KAgO (space group I4/mmm) by r2SCAN+rVV10 -> mean atomic volume 21.4 Å^3/atom; vs experiment: volume = 22.40 Å³/atom (diffraction)